DFT results

* titanium diboride (R-3m, #166): PET-OMat-S (machine-learned potential) volume 9.3 Å³ per atom [experimental value: TiB2 (P6/mmm): volume = 8.55 Å³/atom (diffraction)]
* AsAu2Se (R-3m, #166): r2SCAN meta-GGA volume 19.8 Å³ per atom
* Mg4Pt2SrY (Amm2, #38), -1% [100] uniaxial strain: MACE-MPA-0 (machine-learned potential) energy relative to the unstrained cell 0.346 meV/atom, uniaxial stress, positive in tension -0.482 GPa
* AgCu2 (P6_3/mmc, #194): PET-OMat-S (machine-learned potential) energy of formation 0.18 eV per atom
* C12H32N2S9 (C2, #5): rVV10 energy of formation -0.17 eV per atom
* Pb2H3Cl (P-3m1), on the lattice of Pb2H3Br: HSE06 hybrid DFT calculated smallest direct gap 2.555 eV, median energy of the optical transitions 4.802 eV
* NbSe6Te2W3 (P3m1, #156): r²SCAN+D3(BJ) density 8.620 g/cm³, mean distance to the nearest neighbour 2.581 Å, lattice constant a 3.395 Å, lattice constant c 26.50 Å, mean distance from the W site to its 6 nearest neighbours 2.600 Å
* MgPt4Ag (F-43m): PBEsol+SOC (remark: doubtful) density of states within about 0.2 eV of the Fermi level 0.483 states/eV per atom
* CoFeNiPt (P2/m, #10): DFT (PBEsol) energy of formation -0.07 eV per atom
* ZrAlNi6 (P4/mmm): DFT (PBEsol) calculated band gap 0.00 eV
* γ′-trinickel aluminide (Pm-3m, #221), (001) biaxial strain, ε = -2%: r2SCAN meta-GGA volume 10.8 Å³ per atom
* C3Cr2Y2 (C2/m, #12), (001) biaxial strain, ε = -2%: r2SCAN meta-GGA density of states within about 0.2 eV of the Fermi level 0.581 states/eV per atom, energy relative to the unstrained cell 9.435 meV/atom, mean in-plane stress, positive in tension -5.828 GPa
* C18H10Cl2O2S2 (P-1, #2), uniaxial ε_[100] = -3.6%, ε⊥ = 0: HSE06+D3(BJ) (remark: doubtful) hole mass (harmonic mean over directions) 6.330 m_e
* HLiSeZn (R-3m, #166): PBEsol+D3(BJ) (remark: doubtful: it relaxed to a cell whose proportions differ from the given one's by over 8%) volume 14.6 Å³ per atom
* Pd2CoSn (F-43m): rev-vdW-DF2 density of states within about 0.2 eV of the Fermi level 1.256 states/eV per atom, mean Fermi velocity 2.658 10⁵ m/s, spin polarisation near the Fermi level -63.49 %, largest spin moment on one atom 1.225 μB
* Al4CoIrNi2 (Pmmm, #47): PBEsol+DMFT largest lasting moment of a d shell in the paramagnet 0.389 μB, largest instantaneous moment of a d shell 1.357 μB, mass enhancement of the quasiparticles 1.425